Crystal  Symmetry  Case  measured  Functional  Remark  Result
NiWS3Se  P3m1  at 3 GPa  -  rev-vdW-DF2  -  lattice constant a 3.267 Å; lattice constant c 10.89 Å; density 6.886 g/cm³; mean distance to the nearest neighbour 2.349 Å; mean distance from the Ni site to its 6 nearest neighbours 2.290 Å
LaFeO3 (lanthanum ferrite)  P3m1  -  LaFeO3 (Pnma): formation enthalpy = -1374 kJ/mol (298 K)  DFT (LDA)  doubtful: it includes the strain energy of another functional's geometry  formation energy -2.2 eV per atom
SnSO4 (stannous sulfate)  -  two-dimensional structure, -1% biaxial strain in its plane  -  PET-OMat-S+D3(BJ) (machine-learned potential)  -  energy relative to the unstrained cell 0.310 meV/atom; mean in-plane stress, positive in tension -0.150 N/m
AlIn3Y2N6  Cm  -  -  DFT-PBEsol  -  calculated band gap 0.6 eV